Computed values

formula; symmetry; system; theory; remark; result; experiment
ordered Sn0.125Si0.375Ge0.5; #160; -; DFT (LDA); -; average DOS within approximately ±0.2 eV of the Fermi level 0.070 states/eV per atom; -
TaVO4; #65; with the lattice vectors of TaNbO4; DFT-r2SCAN; -; net spin moment 0.33 Bohr magnetons per atom; -
Mo3Sb7; Im-3m; at 2 GPa; DFT-PBE; -; cell volume per atom 22.2 Å³/atom; -
WN; #186; biaxial ε_∥ = -2.4%, (0001) plane; DFT-PBEsol; -; lowest q = 0 optical phonon frequency ν_opt (minus sign if imaginary) 74.99 cm-1; -
Cd5HgS6; P3m1; -; Stillinger-Weber (force field); -; cell volume per atom 24.9 Å³/atom; -
TiMoN2; #156; -; PET-OMat-S (machine-learned potential); -; lowest q = 0 optical phonon frequency ν_opt (minus sign if imaginary) 121.4 cm-1; -
OsRuAs4; #10; -1.5% uniaxial strain parallel to [001]; DFT-PBE; -; cell volume per atom 17.1 Å³/atom; -
PdAuSn8; C222; -0.75% biaxial strain in the (001) plane; DFT-PBE; -; "strain energy 1.033 meV atom⁻¹; avg. in-plane stress (+ = tension) -0.774 GPa"; -
Pb2ScNbO6; P4/mmm; -; DFT-r2SCAN; -; calculated energy band gap 1.75 eV; Pb2ScNbO6 (alloy, Pm-3m): band gap 3.2 eV (optical absorption edge)
MgGeSn2N4; #5; +4.5% shear deformation between [001] and [010]; DFT-PBE; -; "hole effective mass m_h* harmonically averaged over directions 0.845 m_e; strain energy 3.184 meV atom⁻¹; τ 1.482 GPa"; -
MnZnO2; #156; -0.8% uniaxial strain parallel to [1-100]; DFT-PBEsol; not the ground state; "average DOS within approximately ±0.2 eV of the Fermi level 0.107 states/eV per atom; degree of spin polarisation around E_F 78.92 %; largest atomic spin magnetic moment 4.353 Bohr magnetons; strain energy 0.250 meV atom⁻¹; uniaxial stress (tension positive) -0.690 GPa"; -
bcc Sn; #229; -; DFT-PBE; doubtful; total-energy difference E − E_P63/mmc 66.90 meV atom⁻¹; -
Al3AsSb2; #156; -; PET-MAD-S 1.6+D3(BJ) (machine-learned potential); -; C44 28.37 GPa; -
ordered W0.5Mo0.5Se2; #12; -4.5% uniaxial strain parallel to [010]; optB88-vdW; doubtful; effective mass of electrons 0.47 m_e; -
ordered PtSn0.5Si0.5; #31; biaxial ε_∥ = -1%, (001) plane; DFT-r2SCAN; -; "average DOS within approximately ±0.2 eV of the Fermi level 0.258 states/eV per atom; avg. in-plane stress (+ = tension) -2.484 GPa"; -
RbNaPb2Cl6; P4/mmm; at 3 GPa; DFT (LDA); -; hole effective mass m_h* harmonically averaged over directions 0.135 m_e; -
LiBa2Fe3O6; #69; -; PBE+U; -; largest atomic spin magnetic moment 3.690 Bohr magnetons; -
KMgP; #129; -4.5% (110) biaxial strain, out-of-plane dimension fixed; PET-OMat-S+D3(BJ) (machine-learned potential); -; "strain energy 30.86 meV atom⁻¹; avg. in-plane stress (+ = tension) -5.200 GPa"; -
LaBi2FeO6; R3; -; DFT-HSE06; -; largest atomic spin magnetic moment 4.190 Bohr magnetons; -
AlP; #194; under a pressure of 2 GPa, starting symmetry P63/mmc; rev-vdW-DF2; -; "lattice parameter along the a axis 3.919 Å; lattice parameter c 6.844 Å; theoretical density 2.114 g/cm^3; nearest-neighbor distance averaged over all atoms 2.263 Å; d_min(Al–any atom) 2.263 Å"; AlP (cubic, F-43m) at ambient pressure: density 2.4 g/cm³ (300 K)
SnGeS3Se; #46; -; DFT-r2SCAN; -; longest Se–X distance (X = first-shell neighbor) 2.672 Å; -
ZrHf3Si8; C222; -; SevenNet-l3i5 (machine-learned potential); without LO-TO splitting; highest-frequency Γ mode without LO–TO splitting 354 cm-1; -
ordered Ge0.125Si0.875; #146; +3.38% shear deformation between [1-100] and [0001]; DFT-PBE; -; calculated energy band gap 0.00 eV; -
YPdInO4; #107; -; RPBE; doubtful: it includes the strain energy of another functional's geometry; E_form -1.72 eV atom⁻¹; -
Cr3Co3Ir2; #187; biaxial ε_∥ = -0.8%, (0001) plane; DFT-PBE; -; calculated energy band gap 0.00 eV; -
Hf2ZrSiO8; I-4m2; -; DFT-PBE; -; calculated energy band gap 4.07 eV; -
willemite-II Si3N4; -; -; rev-vdW-DF2; -; "G_VRH 149.4 GPa; E_VRH 372.9 GPa; C11 364.7 GPa; C12 188.0 GPa; C44 212.4 GPa"; Si3N4 (phase not stated): shear modulus 119.1 GPa (ceramic, 298 K, hot-pressed), Young's modulus 304 GPa (300 K)
TiPt; #51; with the lattice vectors of TiAu; DFT-PBE; -; "nearest-neighbor distance averaged over all atoms 2.799 Å; ⟨d⟩ from the Pt site to its 12 NNs 2.890 Å"; -
Pd3Ru; #221; -; DFT-r2SCAN; -; cell volume per atom 14.6 Å³/atom; -
Sr2NbWO6; P4/m; at 4 GPa; DFT (LDA); -; average DOS within approximately ±0.2 eV of the Fermi level 0.223 states/eV per atom; -
Cs2MoNaF6; #225; biaxial ε_∥ = -2.4%, (111) plane; PET-OMat-S (machine-learned potential); without LO-TO splitting; highest-frequency Γ mode without LO–TO splitting 482 cm-1; -
AlSnTe2; P4/mmm; -; PET-OMat-S (machine-learned potential); -; cell volume per atom 29.4 Å³/atom; -